| formula | space group | case | theory | remark | result | experiment |
|---|---|---|---|---|---|---|
| Mg2LaPd | Cmcm | Cd substituting for Mg, 1 in 12 | HSE06 | - | energy of substitution -0.22 eV | - |
| Mg5Zn | P4/mmm, #123 | neutral interstitial H (H_i), 54-site supercell, μ_Zn at the Zn-rich limit | HSE06 | doubtful: it includes the strain energy of another functional's geometry | energy of formation 0.08 eV | - |
| Ba2LuIrO6 | Fm-3m | Pt substituting for Ir, 1 in 4 | vdW-DF-C09 | doubtful: it includes the strain energy of another functional's geometry | energy of substitution 0.77 eV | - |
| Ti4NiCu3 | Pmm2 | - | BLYP | - | density of states N(E) averaged over approximately EF ± 0.4 eV 0.662 states/eV per atom | - |
| HfSnGe2O8 | Cmmm | (100) surface, 9.7 Å film | HISS+SOC | - | conduction band minimum below the vacuum level 6.23 eV | - |
| CuHg2AlSe4 | Pmn21 | - | LDA | doubtful: it includes the strain energy of another functional's geometry | heat of formation -0.38 eV atom⁻¹ | - |
| ordered In0.2Ga0.8Sb(100) surface | I-4, #82 | d_slab = 4.9 Å | r2SCAN | - | ionization energy 4.46 eV | - |
| MgNiAu6 | P4/mmm, #123 | Al-for-Mg substitution (Al_Mg), site fraction 1/4 | HSE06 | - | density of states N(E) averaged over approximately EF ± 0.4 eV 0.298 states/eV per atom | - |
| BaIr2Sn2(100) surface | P4/nmm, #129 | d_slab = 9.1 Å | HSE06 | - | density of states N(E) averaged over approximately EF ± 0.2 eV 0.470 states/eV per atom | - |
| W3ReS7Se | P3m1 | - | rVV10 | - | density of states N(E) averaged over approximately EF ± 0.4 eV 0.220 states/eV per atom | - |
| Pd4Si | - | (101) film, about 9 Å thick, with Au for the outermost Pd | PBEsol | - | density of states N(E) averaged over approximately EF ± 0.2 eV 0.385 states/eV per atom | - |
| zircon-type YVO4 | - | - | PET-OMat-S+D3(BJ) (machine-learned potential) | - | c44 41.96 GPa; ν (Hill average) 0.337; longitudinal sound speed in the polycrystalline material 6.844 km s⁻¹; vt (polycrystal) 3.391 km s⁻¹; Debye characteristic temperature from elastic data 475.9 K | C44 = 48.2 GPa (zircon, 300 K, ultrasonic); YVO4 (I41/amd): Poisson's ratio = 0.33 (single crystal, Nd-doped) |
| RhPtCu2 | Cm, #8 | - | r2SCAN | - | unit cell dimension a 4.631 Å; lattice constant b 2.672 Å; lattice parameter c 8.715 Å | - |
| CaLaNi4Ge2(11-20) surface | P-6m2, #187 | d_slab = 10.2 Å | PBEsol | - | vacuum work function 3.76 eV | - |
| Sc3FeGa3Sn2(10-10) surface | P-62m, #189 | d_slab = 12.0 Å | r2SCAN | - | vacuum work function 3.68 eV | - |
| MnGaGe | P4/nmm, #129 | - | PBEsol | - | unit cell dimension a 3.879 Å; lattice parameter c 5.745 Å | a = 3.963, c = 5.895 Å (Cu2Sb type) |